Compound  Symmetry  System  Theory  Remark  Volume [Å³/atom]  measured
Pb0.375Ge0.625Se  Pnma, No. 62  substitutionally disordered alloy  r2SCAN+rVV10  -  25.8  -
CoSnZr  I4/mcm, No. 140  substitutionally disordered alloy  DFT (r2SCAN)  -  18.2  -
BaMo2O16P4  P21/c, No. 14  -  r2SCAN+U  -  13.3  volume = 13.17 Å³/atom (diffraction)
PdCoZnO4  Imma, No. 74  -  DFT (r2SCAN)  -  10.5  -
Al0.208Ga1.792O3  C2/m, No. 12  substitutionally disordered alloy  DFT (r2SCAN)  -  10.4  -
MgGe0.625Si0.375As2  I-42d  random alloy  DFT (r2SCAN)  -  24.2  -
Zr3.75Ti1.25Ge3  P63/mcm, No. 193  substitutionally disordered alloy  DFT (r2SCAN)  -  19.0  -
ordered Ba0.5Sr0.5O2  C2/m, No. 12  -  DFT (r2SCAN)  -  15.6  -
HgCu2GeTe3S  Cm, No. 8  -  r2SCAN+rVV10  -  25.9  -
CuAl0.9In0.1Te2  I-42d, No. 122  substitutionally disordered alloy  r2SCAN+rVV10  -  27.3  -
Rh6MgAs4  P-6m2, No. 187  -  DFT (r2SCAN)  -  15.2  volume = 15.03 Å³/atom (diffraction)
RhFe2Cr  I4/mmm, No. 139  -  DFT (r2SCAN)  -  13.0  -
Zr0.75Ta0.25Ir3  Pm-3m, No. 221  substitutionally disordered alloy  DFT (r2SCAN)  -  15.3  -
La0.25Y0.75B6  Pm-3m, No. 221  substitutionally disordered alloy  DFT (r2SCAN)  -  9.9  -
Nb5Se3Sb  I4/m  random alloy  DFT (r2SCAN)  -  19.6  -
Gd2Si0.5Ge0.5O5  P21/c, No. 14  substitutionally disordered alloy  DFT (r2SCAN)  -  13.3  -
Y0.25Lu0.75NiO3  P21/c, No. 14  substitutionally disordered alloy  r2SCAN+U  -  10.4  -
GdTi0.25V0.75O3  Pnma, No. 62  substitutionally disordered alloy  r2SCAN+U  -  11.6  -
As0.2Sb1.8Te3  R-3m  random alloy  r2SCAN+rVV10  -  32.4  -
In2Si0.5Ge1.5O7  C2/m, No. 12  substitutionally disordered alloy  DFT (r2SCAN)  -  12.7  -
Ag3As0.5P0.5O4  P-43n, No. 218  substitutionally disordered alloy  DFT (r2SCAN)  The cell didn't keep the structure that is given, since the atoms of one kind of site moved 0.28 Å together, so its values are those of a distorted form  14.1  -
BiGdO4  C2/c, No. 15  -  DFT (r2SCAN)  -  13.6  -
AlAuS2  Pccm, No. 49  -  r2SCAN+rVV10  -  22.1  -
magnesium metaphosphate  C2/c, No. 15  -  DFT (r2SCAN)  -  11.3  -